{"compound": "(100)-oriented RuCo2Ni2 surface", "space_group": "C2/m, monoclinic", "system": "7.2 Å film", "method": "HISS", "remark": "doubtful: it includes the strain energy of another functional's geometry", "surface formation energy [J/m^2]": 1.96}
{"compound": "strontium peroxide", "space_group": "Pnma, orthorhombic", "method": "MGGAC", "median optical transition energy [eV]": 10.74}
{"compound": "thortveitite-type In2Ge2O7", "space_group": "C2/m", "system": "Bi substituting for Ge, 1 in 6", "method": "PBEsol", "total spin moment ms of the cell [μ_B]": 0.926, "maximum local spin moment [μ_B]": 0.210}
{"compound": "Au3Sb2", "space_group": "R-3m, rhombohedral", "system": "lead-for-antimony substitution (Pb_Sb), 1 in 14", "method": "r2SCAN", "substitution energy [eV]": -0.15}
{"compound": "RbAlS2", "space_group": "Ama2, orthorhombic", "method": "r2SCAN", "lattice parameter along the a axis [Å]": 5.803, "unit cell dimension b [Å]": 12.39, "lattice parameter c [Å]": 7.065, "density [g/cm3]": 2.308, "average nearest-neighbor distance [Å]": 2.532, "shortest interatomic contact [Å]": 2.250}
{"compound": "ScCuZrSe4", "space_group": "Imma, orthorhombic", "system": "neutral interstitial oxygen atom (O_i), 28-atom cell", "method": "HSE06", "calculated widest band gap in the vicinity of the Fermi level [eV]": 0.765, "calculated highest occupied to lowest unoccupied eigenvalue gap [eV]": 0.765}
{"compound": "vanadium monosulfide", "space_group": "Pnma, orthorhombic", "method": "PBEsol", "cell volume per atom [Å3/atom]": 13.0, "measured": "volume = 14.11 Å³/atom (diffraction)"}
{"compound": "hafnium molybdate", "space_group": "P-3m1, trigonal", "method": "r²SCAN+rVV10", "me* [m₀]": 0.91}
{"compound": "(11-20)-oriented CaNiSi2 surface", "space_group": "P63/mmc, hexagonal", "system": "3.8 Å film", "method": "r²SCAN+rVV10", "work function φ [eV]": 3.95}
{"compound": "Sr4InAu3N4", "space_group": "I4mm, tetragonal", "method": "r2SCAN", "remark": "doubtful: the cell and its end members may not have kept one structure", "mixing enthalpy with respect to P4/nmm SrInN and P4/nmm SrAuN [meV per atom]": -14.72}
{"compound": "antifluorite Li2S", "space_group": "Fm-3m", "system": "(110) surface, 16.0 Å film", "method": "WC", "remark": "doubtful: it includes the strain energy of another functional's geometry", "surface formation energy [J/m^2]": 0.57}
{"compound": "ditungsten trinitride", "system": "nanosheet", "method": "BEEF-vdW", "work function φ [eV]": 7.24}
{"compound": "Ti2SbS", "space_group": "R3m, rhombohedral", "system": "neutral antimony vacancy (V_Sb), 52-atom cell, from the pure elements", "method": "SevenNet-0 (machine-learned potential)", "formation energy [eV]": 1.18}
{"compound": "Ti2V4MoWSi4", "space_group": "Cm", "method": "PET-OMAD-S (machine-learned potential)", "GH [GPa]": 49.50, "VRH Young's modulus [GPa]": 135.7, "highest zone-center phonon frequency of the computed cell [1/cm]": 408.9, "mixing enthalpy with respect to Amm2 TiV2WSi2 and Amm2 TiV2MoSi2 [meV per atom]": -0.091, "VRH Poisson's ratio": 0.370, "speed of sound (longitudinal, polycrystalline) [km s⁻¹]": 5.876}
{"compound": "(110)-oriented Pt4NiAg surface", "space_group": "P4/mmm, tetragonal", "system": "3.9 Å film", "method": "r2SCAN", "remark": "doubtful", "work function φ [eV]": 5.43}
{"compound": "(001)-oriented anticotunnite magnesium silicide surface", "system": "4.0 Å film", "method": "HISS", "ionization potential (IP) [eV]": 3.23}
{"compound": "(10-10)-oriented Pd2Sn surface", "space_group": "P-62m, hexagonal", "system": "19.2 Å film", "method": "BEEF-vdW", "work function φ [eV]": 4.79}
{"compound": "Zr5Ni4Al", "space_group": "P4/m, tetragonal", "system": "scandium-for-zirconium substitution (Sc_Zr) (4-fold site), 1 in 15", "method": "r²SCAN+rVV10", "D(E) averaged from about 0.4 eV below to about 0.4 eV above EF [states/eV per atom]": 0.714}
{"compound": "(0001)-oriented Pt3AuSb8 surface", "space_group": "R-3, rhombohedral", "system": "3.8 Å film", "method": "PBEsol", "work function φ [eV]": 4.35}
{"compound": "(110)-oriented ZrPd2Ag surface", "space_group": "P4/mmm, tetragonal", "system": "4.8 Å film", "method": "HSE06", "remark": "doubtful: it includes the strain energy of another functional's geometry", "surface formation energy [J/m^2]": 1.28}
{"compound": "(110)-oriented Cs2KIrF6 surface", "space_group": "Fm-3m, cubic", "system": "9.6 Å film", "method": "r2SCAN", "calculated minimum direct band gap [eV]": 2.504}
{"compound": "CuNiV2O7", "space_group": "Cc, monoclinic", "method": "r²SCAN+rVV10", "me* [m₀]": 4.40}
{"compound": "BaZn2Al5", "space_group": "Immm", "method": "HSE06", "D(E) averaged from about 0.2 eV below to about 0.2 eV above EF [states/eV per atom]": 0.229}
{"compound": "lutetium pyrosilicate", "space_group": "P21/c, monoclinic", "system": "neutral silicon vacancy (V_Si), 44-atom cell", "method": "HSE06", "average outward breathing displacement of the defect's nearest neighbours [Å]": 0.161, "maximum host-atom displacement [Å]": 0.681}
{"compound": "ThCoSb", "space_group": "F-43m, cubic", "system": "rhodium-for-cobalt substitution (Rh_Co), 1 in 8", "method": "HSE06", "remark": "doubtful: it includes the strain energy of another functional's geometry", "substitution energy [eV]": -1.92}
{"compound": "(110)-oriented LaYInGa surface", "space_group": "P4mm, tetragonal", "system": "5.2 Å film", "method": "LDA", "calculated energy band gap [eV]": 0.00}
{"compound": "YCoSb2", "space_group": "P4/nmm, tetragonal", "method": "PBEsol+DMFT", "maximum long-time d-shell magnetic moment in the paramagnetic phase [μ_B]": 0.570, "largest unscreened (instantaneous) d-shell local moment [μ_B]": 1.460}
{"compound": "Ti7VMo4Co4", "space_group": "Amm2, orthorhombic", "system": "middle pair", "method": "r2SCAN", "D(E) averaged from about 0.4 eV below to about 0.4 eV above EF [states/eV per atom]": 0.768, "pair interaction energy E_int (negative values indicate attraction) [eV]": 0.046}
{"compound": "Al5BN3As3", "space_group": "P3m1, trigonal", "method": "LDA", "D(E) averaged from about 0.4 eV below to about 0.4 eV above EF [states/eV per atom]": 0.110}
{"compound": "(001)-oriented pyrite-type zinc peroxide surface", "system": "4.9 Å film", "method": "PBEsol", "ionization potential (IP) [eV]": 5.40}
{"compound": "SrMgAu5", "space_group": "I-4m2, tetragonal", "system": "lead-for-magnesium substitution (Pb_Mg), 1 in 4", "method": "OFR2", "D(E) averaged from about 0.4 eV below to about 0.4 eV above EF [states/eV per atom]": 0.328}
{"compound": "cadmium diarsenide", "space_group": "I4122, tetragonal", "system": "nickel-for-cadmium substitution (Ni_Cd), 1 in 8", "method": "PBEsol", "substitution energy [eV]": 1.18}